r2SCAN run on hexagonal tungsten disilicide (P6222, no. 180), (0001)-oriented surface, d_slab = 6.6 Å (remark: doubtful: it includes the strain energy of another functional's geometry) finished: surface energy γ = 2.10 J/m²
PET-OMat-S+D3(BJ) (machine-learned potential) run on In6Ga6S6TeSe5 (P31m, no. 157) finished: ΔEf = -0.52 eV per atom
PBEsol run on PtNiSi2 (Pmc21, no. 26), (0 1 0)-oriented surface, d_slab = 5.9 Å finished: density of states within about 0.2 eV of the Fermi energy = 0.637 states/eV per atom
PBE+D3(BJ) run on ordered SnS1.25Se0.75 (Cm, no. 8) finished: cell parameter a = 13.45 Å, b-axis length = 3.734 Å, length of lattice vector c = 12.92 Å, crystal density = 5.078 g/cm3, nearest-neighbor distance averaged over all atoms = 2.619 Å, interaxial angle β in the conventional cell = 118.5 degrees
RPBE run on ordered Sn0.5Si0.5O2 (Cmmm, no. 65), neutral Sn vacancy, +1% biaxial strain in the (001) plane ({001} in the parent tetragonal cell), 24-atom supercell, referenced to the pure elements (remark: doubtful: it includes the strain energy of another functional's geometry) finished: formation enthalpy = 7.19 eV
LDA run on ordered Zr0.5Ti0.5Si2 (Amm2, no. 38), neutral Si vacancy (site 2 of 4), supercell size: 30 atoms, reference: pure elements (remark: doubtful: it includes the strain energy of another functional's geometry) finished: formation enthalpy = 1.35 eV
AM05 run on CdTiCl6, ultrathin sheet finished: ΔEf = -1.40 eV per atom
PBE run on Sn (tin) (P63/mmc, no. 194), (0001)-oriented surface, H-terminated 15.3 Å slab finished: nucleus-to-nucleus film thickness excluding hydrogen atoms = 12.34 Å, smallest separation between two non-hydrogen atoms = 2.862 Å
PW91 run on ordered AlP0.5As0.5 (R3m, no. 160), (11-20)-oriented surface, d_slab = 5.9 Å finished: ionization potential = 5.49 eV
PBE run on C54 titanium disilicide (Fddd, no. 70) (remark: doubtful: it includes the strain energy of another functional's geometry) finished: ΔEf = -0.55 eV per atom [experiment: formation enthalpy -170 kJ/mol (give or take 0.029, by high-temperature calorimetry)]
PBEsol run on SrCaZr2Al8 (R3m), Nb substituting for Zr (next to 12 Al, 1 Ca and 3 Zr), 1 in 8 finished: density of states within about 0.4 eV of the Fermi energy = 0.471 states/eV per atom
PBEsol run on Ta2O5 (Pmmn), (010) surface, 13.0 Å film finished: CBM depth below vacuum = 4.73 eV [experiment: Ta2O5 (phase not stated): electron affinity 3.3 eV]
PBEsol run on MnAu2 (I4/mmm, no. 139), (0 0 1)-oriented surface, d_slab = 4.3 Å finished: surface energy γ = 1.49 J/m²
PBEsol run on ordered Mg0.5Zn0.5O (R-3m, no. 166), (11-20)-oriented surface, d_slab = 6.0 Å finished: CBM depth below vacuum = 3.80 eV
PBE run on RuFe2 (Fmmm, no. 69) finished: ΔEf = 0.17 eV per atom
MACE-MPA-0 (machine-learned potential) run on hexagonal zinc telluride (P63mc, no. 186), (11-20)-oriented surface, d_slab = 8.5 Å finished: surface energy γ = 0.16 J/m² [experiment: ZnTe (F-43m): surface energy 0.56 J/m² ((110) face, fracture energy, fracture experiments)]